Calculated properties

- rutile-type IrO<sub>2</sub>: RPBE length of lattice vector a 4.566 Å, unit-cell parameter c 3.192 Å [experiment: a = 4.49, c = 3.14 Å (rutile)]
- L12 LaPd<sub>3</sub>: r²SCAN length of lattice vector a 4.201 Å [experiment: a = 4.225 Å (diffraction)]